Simulation summary

## Sr<sub>2</sub>Si<sub>5</sub>N<sub>8</sub> (Pmn2<sub>1</sub>, No. 31)
OFR2 results
volume: 12.2 A^3/atom

## orthorhombic silicon phosphide (Cmc2<sub>1</sub>, No. 36)
HSEsol results
volume: 20.8 A^3/atom
experimental value: volume 20.64 Å³/atom (293 K, diffraction)